U₂AsN₂ (P-3m1, #164) was studied in PBEsol, where its volume equals 16.4 Å³/atom. AlLiSiGeO₆ (P2, #3) (biaxially strained by +0.5% in the (010) plane) was studied in PET-OMat-S (machine-learned potential), where its volume equals 14.3 Å³/atom. Within PBEsol, AuSrAs (P6₃/mmc, #194) is found to have a volume of 24.1 Å³/atom. Within SevenNet-l3i5 (machine-learned potential), SnCaCs₂O₄ (P-1, #2) (P-1 site ordering) is found to have a volume of 18.0 Å³/atom. Within PET-OMat-S (machine-learned potential), Co₃FeB₂ (Fmm2, #42) is found to have a volume of 8.8 Å³/atom. Cu₂NaKC₄ (P4/mmm, #123) was studied in SevenNet-0 (machine-learned potential), where its volume equals 20.6 Å³/atom. NbFeO₄ (P-1, #2) was studied in PBE+U, where its volume equals 13.3 Å³/atom. In the lab, NbFeO4 (P2/c) shows a volume of 10.82 Å³/atom (diffraction). Within r2SCAN, Ga₄SiC₄ (P6₃mc, #186) (biaxially strained by +0.75% in the (0001) plane) is found to have a volume of 12.1 Å³/atom.